Computed values

PBEsol predicts that La2MnAlO6 in P4/mmm (at 5 GPa) has a volume of 10.8 Å³/atom. MACE-MPA-0 (machine-learned potential) gives WSiC2 in P3m1 a volume of 11.4 Å³/atom. PET-OMat-S (machine-learned potential) predicts that AsGaInSb in Cm (+3% biaxial strain in the (010) plane) has a volume of 31.1 Å³/atom. PBE+D3(BJ) predicts that Ga<sub>3</sub>InSe<sub>3</sub>Te in P3m1 (-2.4% biaxial strain in the (0001) plane) has a volume of 26.2 Å³/atom. CHGNet 0.3.0 (machine-learned potential) gives Fe<sub>3</sub>Te<sub>3</sub>Tl in P6<sub>3</sub>/m a volume of 23.9 Å³/atom. When it is measured, the volume is 22.84 Å³/atom (diffraction). r²SCAN gives C<sub>2</sub>HfW in R-3m (+1.2% biaxial strain in the (11-20) plane) a volume of 11.4 Å³/atom. PBE gives GeSeSn<sub>4</sub>Te<sub>4</sub> in I4mm a volume of 31.3 Å³/atom. PBEsol gives cubic HfO<sub>3</sub>Pb (started as Pm-3m) a volume of 13.9 Å³/atom. Measurements on HfO3Pb (Pbam) find a volume of 13.97 Å³/atom (diffraction). optB88-vdW gives O<sub>8</sub>Si<sub>3</sub>Sn in P-4m2 (at 6 GPa) a volume of 18.7 Å³/atom. AM05 predicts that 6H-SZn has a volume of 19.2 Å³/atom. As measured, SZn (4-layer polytype, P63mc) has a volume of 19.81 Å³/atom (diffraction). PBEsol gives GeRu<sub>4</sub>Si in P-6m2 (at 2 GPa) a volume of 13.3 Å³/atom. MACE-MPA-0+D3(BJ) (machine-learned potential) predicts that N<sub>7</sub>Sc<sub>6</sub>Y in C2/m (+2% biaxial strain in the (010) plane) has a volume of 12.1 Å³/atom. GFN1-xTB (tight binding) gives Al<sub>2</sub>GaIn<sub>5</sub>N<sub>8</sub> in Cm a volume of 15.4 Å³/atom. PBEsol gives AlInSb<sub>2</sub> in P3m1 a volume of 31.9 Å³/atom. PET-MAD-S 1.6 (machine-learned potential) predicts that Ga3Al3P5As in Pmm2 (+0.5% uniaxial strain along [100]) has a volume of 20.8 Å³/atom. PET-OMAD-S+D3(BJ) (machine-learned potential) predicts that BiI<sub>3</sub> in P-3 has a volume of 40.5 Å³/atom. As measured, BiI3 (P-3) has a volume of 41.94 Å³/atom (diffraction). LDA gives Cd<sub>5</sub>S<sub>2</sub>Se<sub>2</sub>Te in Imm2 a volume of 27.3 Å³/atom. PBE+D3(BJ) predicts that BiNbS<sub>2</sub>Se<sub>2</sub> in P3m1 has a volume of 22.2 Å³/atom. PBEsol gives Sr2SbNbO6 in Amm2 a volume of 14.7 Å³/atom. PET-OMat-S (machine-learned potential) gives AuC<sub>2</sub>CoSe<sub>2</sub> in Pc a volume of 13.7 Å³/atom. PET-OMAD-S (machine-learned potential) predicts that CN<sub>2</sub>Ti<sub>2</sub>V in Imm2 has a volume of 9.2 Å³/atom. LDA gives MgCdSe2 in R3m a volume of 26.1 Å³/atom. SevenNet-0 (machine-learned potential) predicts that FeNi2O4 in Fd-3m has a volume of 10.4 Å³/atom. PET-MAD-S 1.6 (machine-learned potential) predicts that trigonal Te (-0.5% biaxial strain in the (0001) plane) has a volume of 36.3 Å³/atom. Measurements on unstrained Te (P3121) find a volume of 34.00 Å³/atom (diffraction). MEAM (force field) gives CoFe<sub>2</sub>MnNi<sub>8</sub> in C2/m a volume of 11.3 Å³/atom. PBEsol gives AlCuNi in I4mm (+1% biaxial strain in the (100) plane) a volume of 11.7 Å³/atom. PBE+U gives Eu3Pd4Ge2Si2 in Immm a volume of 21.5 Å³/atom. PET-OMat-S (machine-learned potential) gives N<sub>4</sub>NbTaV<sub>2</sub> in Pm (-1.5% uniaxial strain along [100]) a volume of 9.8 Å³/atom. r²SCAN+rVV10 gives KLaSn2O6 in P4/mmm (+1% biaxial strain in the (110) plane) a volume of 13.4 Å³/atom. PBEsol gives Ge<sub>4</sub>SeSn<sub>4</sub>Te<sub>7</sub> in Cm (-1.5% biaxial strain in the (100) plane) a volume of 28.0 Å³/atom. PBEsol predicts that NbO<sub>4</sub>Ti in P4/mmm (-0.8% uniaxial strain along [001]) has a volume of 9.6 Å³/atom. PBEsol predicts that GeSiSn<sub>2</sub> in R3m has a volume of 27.8 Å³/atom.